Simulation summary

With GW (G₀W₀@PBE), we obtain for Ti₂SnO₆ (C222) a calculated band gap of 5.51 eV.

Calculations on NaLaScNbO₆ (C2/m) (+2% axial strain in the [100] direction) with DFT-PBEsol yield a calculated band gap of 3.00 eV.

Calculations on ZrWO₅ (I4mm) with DFT-PBEsol yield a calculated band gap of 1.24 eV.

Calculations on GaN (uniaxial strain ∥ [112̄0]: +1%, transverse dimensions constant) with DFT-PBE yield a calculated band gap of 1.63 eV. In experiments on unstrained GaN (P63mc), the band gap is 3.44 eV (direct).

With DFT-HSE06, we obtain for Sr₃ZrRuO₇ (I4mm) a calculated band gap of 0.00 eV.

With DFT-PBE, we obtain for cubic perovskite BaZrO₃ (under biaxial strain of +4.5% in the (001) plane, other dimensions fixed) a calculated band gap of 2.79 eV. Experiment gives unstrained BaZrO3 (cubic perovskite, Pm-3m) a band gap of 5.3 eV.

With PBE0@PBE, we obtain for cubic ZrO2 (Fm-3m) a calculated band gap of 6.04 eV. When it is measured, the band gap is 5.8 eV (cubic fluorite, indirect).

With DFT-r2SCAN, we obtain for Ti₂TaNbN₄ (R3m) (under biaxial strain of +1.6% in the (0001) plane, other dimensions fixed) a calculated band gap of 0.00 eV.

With DFT-HSE06, we obtain for a 2D sheet of GeSe a calculated band gap of 1.25 eV.

With rSCAN, we obtain for Ta₃VN₄O₄ (Cm) a calculated band gap of 1.40 eV.

With DFT-PBE, we obtain for SrIBr (P4/nmm) (at p = 0.5 GPa) a calculated band gap of 3.15 eV. As measured, SrIBr (Pnma) at ambient pressure has an optical gap of 5.7 eV (78 K).

With rVV10, we obtain for Ag₂CO₃ (P2₁/m) (uniaxial strain ∥ [010]: -2.4%, transverse dimensions constant) a calculated band gap of 0.50 eV. Experiment gives unstrained Ag2CO3 (monoclinic, P21/m) a band gap of 2.5 eV.

With HSE06@PBE, we obtain for AuAlCl4 (C2/m) (at 2 GPa) a calculated band gap of 2.78 eV.

Calculations on In3GaSe3S (P3m1) (-2% biaxial strain in the (0001) plane) with PBE+D3(BJ) yield a calculated band gap of 0.82 eV.

Calculations on MoWSe₂Te₂ (P3m1) with rev-vdW-DF2 yield a calculated band gap of 0.51 eV.

Calculations on α-Si₃N₄ with HSE06@PBE yield a calculated band gap of 6.10 eV. When Si3N4 (P31c) is measured, the optical gap is 5.6 eV (powder, diffuse reflectance edge).